Experimentally, CuO (C2/c) has a work function of 5.34 eV (photoemission). With r2SCAN+D3(BJ), we obtain for a (101)-oriented surface of tetragonal cupric oxide [P42/mmc, #131] (7.6 Å film) a work function of 5.45 eV.

With r2SCAN meta-GGA, we obtain for a (100)-oriented surface of monoclinic Al3Co2 [C2/m, #12] (7.4 Å film) (remark: doubtful: the cells may differ in a second way, such as a distortion that only some of them made, so their differences needn't come from the stated change) a work function of 3.79 eV.

Calculations on the (010) surface of Nb2AsP [Imm2] (6.8 Å film) with optB88-vdW yield a work function of 4.87 eV.

With BLYP, we obtain for a (100)-oriented surface of orthorhombic lanthanum ditelluride [Pma2, #28] (11.3 Å film) a work function of 4.65 eV.

With DFT (PBEsol), we obtain for P on the S site (P(S)) (6-fold site) in a sheet of Bi2GeS2Te2 (1 in 8) (remark: doubtful) a work function of 5.53 eV.

Experimentally, the (111) surface of Pd (Fm-3m) has a work function of 5.55 eV ((111) face). Calculations on a (111)-oriented surface of palladium (4.5 Å film) with RPBE yield a work function of 4.87 eV.

With vdW-DF-C09, we obtain for a (010)-oriented surface of orthorhombic AgMgN [Pnma, #62] (3.6 Å film) (remark: doubtful) a work function of 3.83 eV.

Calculations on the (11-20) surface of LaY [R3m] (7.4 Å film) with rev-vdW-DF2 yield a work function of 2.96 eV.

Experiment gives TiN (Fm-3m) a work function of 4.6 eV. Calculations on a (110)-oriented surface of titanium nitride (7.5 Å film) with DFT (PBE) yield a work function of 3.08 eV.

With DFT (PBEsol), we obtain for the (0001) surface of Ni3Sn [P63/mmc] (6.3 Å film) a work function of 4.80 eV.

With r2SCAN meta-GGA, we obtain for a (010)-oriented surface of orthorhombic AsGaIn2Sb2 [Imm2, #44] (11.4 Å film) a work function of 4.36 eV.

Experimentally, Ru (P63/mmc) has a work function of 4.52 eV (mean of literature values, surface cleanliness less certain). With r2SCAN+rVV10, we obtain for a (111)-oriented surface of fcc ruthenium (10.9 Å film) a work function of 5.08 eV.

Measurements on TiB2 (P6/mmm) find a work function of 4.1 eV (298 K). With DFT (PBEsol), we obtain for a (11-20)-oriented surface of hexagonal titanium diboride (10.6 Å film) a work function of 4.75 eV.

In experiments on NiSi (Pnma), the work function is 4.84 eV. Calculations on a (110)-oriented surface of B20 nickel monosilicide [P213, #198] (9.5 Å film) with RPBE yield a work function of 4.60 eV.

Calculations on a two-dimensional crystal of rhombohedral Cl6CrV [R3, #146] (2 layers) with DFT (PBE) yield a work function of 5.91 eV.

As measured, TaS2 (P63/mmc) has a work function of 5.6 eV. Calculations on a two-dimensional crystal of rhombohedral tantalum disulfide [R-3m, #166] (1 layer) with DFT-LDA yield a work function of 5.27 eV.

Calculations on a two-dimensional crystal of trigonal SSeTi [P3m1, #156] (5 layers) with PBE+D3(BJ) (remark: doubtful) yield a work function of 5.51 eV.

With DFT (PBEsol), we obtain for a (001)-oriented surface of orthorhombic MoSi6W2 [C222, #21] (13.2 Å film) a work function of 4.32 eV.

Calculations on a two-dimensional crystal of Cl4Cr2O4TiV with PBE+D2 (remark: doubtful) yield a work function of 4.85 eV.

Calculations on the (11-20) surface of CoPtSi4 [R-3m] (3.9 Å film) with r2SCAN meta-GGA yield a work function of 4.80 eV.

In the lab, CoO2Pd (R-3m) shows a work function of 7.8 eV (single crystal, (0001) face, scanning tunnelling microscopy). With DFT (PBE), we obtain for a (11-20)-oriented surface of delafossite CoO2Pd [R-3m, #166] (7.0 Å film) a work function of 4.39 eV.

With DFT (PBE), we obtain for a (010)-oriented surface of orthorhombic O4OsPt [Cmmm, #65] (12.9 Å film) a work function of 6.25 eV.

Calculations on a (001)-oriented surface of tetragonal Au2Mn [I4/mmm, #139] (17.4 Å film) with DFT-LDA yield a work function of 4.87 eV.

In experiments on CoSi2 (Fm-3m), the work function is 4.4 eV (approximate mid-value of reported values). With DFT-LDA, we obtain for a (111)-oriented surface of fluorite-type cobalt disilicide [Fm-3m, #225] (15.5 Å film) a work function of 5.28 eV.